r2SCAN+D3(BJ)-ATM+SOC run on strontium titanium oxide SrTiO3 (space group R-3), (11-20) surface plane, 5.4 Å thin film finished: computed smallest direct gap = 4.003 eV [lab value: bulk SrTiO3 (perovskite, Pm-3m): smallest direct gap 3.75 eV (ellipsometry)]
vdW-DF-C09 run on Ti-Pt-In compound Ti2Pt2In (space group P4/mbm), (1 0 0) surface plane, 3.7 Å thin film finished: density of states within about 0.2 eV of the Fermi level = 1.627 states/eV per atom
HISS run on rubidium vanadium arsenide Rb2VAs2 (space group Ibam), Ta on the vanadium site, 1-in-6 replacement (remark: doubtful: the cells may be in different spin or electronic states, so their differences needn't come from the stated change) finished: computed widest gap near the Fermi level = 0.336 eV, computed gap between filled and empty levels = 0.336 eV, largest spin moment on one atom = 1.836 μB
PBEsol run on L21 NbRu2Al, Au on the Al site, 1-in-8 replacement finished: substitution energy = 2.7 eV
MS-PBEl run on La2Au4GaSi3 (space group P-4m2), Ge substituting for Si (4-fold site), 1 in 12 (remark: doubtful: it includes the strain energy of another functional's geometry) finished: substitution energy = -0.2 eV
r2SCAN+SOC run on Mg-Hf-Pt-Zn compound MgHfPtZn (space group F-43m), Al on the Pt site, dopant: Al, 25% finished: density of states within about 0.4 eV of the Fermi level = 0.308 states/eV per atom
PET-OMat-S (machine-learned potential) run on Co-Pd-Ni compound Co5PdNi6 (space group Cmmm) finished: bulk modulus = 188 GPa
BEEF-vdW run on Nb-Rh-Al compound NbRh2Al3, (110) surface slab, approximately 8 Å thick, indexed in the unit cell of the ordered structure finished: density of states within about 0.2 eV of the Fermi level = 0.634 states/eV per atom
r2SCAN run on YRuSb2 (space group P4/nmm), (101) surface, 11.8 Å film finished: density of states within about 0.2 eV of the Fermi level = 0.360 states/eV per atom
PBEsol run on CrAlF6 (space group R-3) finished: mean electron effective mass = 3.31 electron masses
PET-OMAD-S (machine-learned potential) run on platinum zinc aluminum silicide Pt2Zn4AlSi (space group P-6m2) finished: shear modulus (Hill average) = 46.51 GPa, Young's modulus (Hill average) = 124.9 GPa, elastic constant C11 = 228.7 GPa, elastic constant C12 = 128.9 GPa, elastic constant C13 = 65.51 GPa, elastic constant C33 = 225.2 GPa
r2SCAN+rVV10 run on NbPt2SeS2Te3 (space group Cm) finished: density of states within about 0.4 eV of the Fermi level = 0.497 states/eV per atom, energy of mixing from NbPt2Se3Te3 and NbPt2S3Te3 in the Cm structure = -8.783 meV/atom
HSEsol run on ordered MoSe1.75S0.25 (space group R3m) finished: computed smallest direct gap = 1.859 eV
PBEsol+U run on MnB2GeO6 (space group R-3) finished: computed widest gap near the Fermi level = 3.503 eV, computed gap between filled and empty levels = 3.503 eV
HSE03 run on vanadium hafnium tantalum carbide VHfTaC3 (space group I4mm), (1 1 0) surface plane, 6.6 Å thin film finished: density of states within about 0.2 eV of the Fermi level = 0.258 states/eV per atom
r2SCAN run on L12 YbAl3 finished: computed band gap = 0.0 eV [lab value: band gap 0 eV (a metal, no gap)]